VTiNbS6 [Cm]
functional: rev-vdW-DF2
mean atomic volume: 18.4 A^3/atom

ordered PtSe$_{1.75}$Te$_{0.25}$ [P3m1]
functional: r2SCAN+D3(BJ)
mean atomic volume: 21.3 A^3/atom

ZrSe$_2$ [R$\bar{3}$m]
functional: LDA
mean atomic volume: 24.4 A^3/atom

LaTlSeTe [P$\bar{6}$m2]
functional: vdW-DF-C09
mean atomic volume: 33.9 A^3/atom

cubic Laves phase YCo2 [Fd-3m], -0.8% biaxial strain in the (111) plane
functional: PBEsol
mean atomic volume: 14.4 A^3/atom
experiment: unstrained YCo2 (Fd-3m): volume 15.65 Å³/atom (diffraction)

CdCu$_8$ [I4/mmm]
functional: PBEsol
mean atomic volume: 12.2 A^3/atom

Pb3CdS2Se2 [R3m], -2.25% biaxial strain in the (11-20) plane
functional: HSE06
mean atomic volume: 25.7 A^3/atom

Cu3Au-type TiPt$_3$, uniaxially strained by +1% along [001]
functional: optB88-vdW
mean atomic volume: 15.5 A^3/atom
experiment: unstrained TiPt3 (Pm-3m): volume 14.80 Å³/atom (diffraction)

YCuW2O8 [P-1]
functional: r2SCAN
mean atomic volume: 12.9 A^3/atom
experiment: YCuW2O8 (P1): volume 12.59 Å³/atom (diffraction)

Cd$_5$Hg$_2$Te$_7$ [R3m], ε$_{biax}$ = +1.5% in the (0001) plane
functional: Stillinger-Weber (force field)
mean atomic volume: 34.5 A^3/atom

Rh4Co4Hg4Al3Ga [P-43m]
functional: PET-OMat-S (machine-learned potential)
mean atomic volume: 14.8 A^3/atom

Zr$_3$Pd$_4$Si$_4$ [Immm]
functional: MACE-MPA-0 (machine-learned potential)
mean atomic volume: 16.3 A^3/atom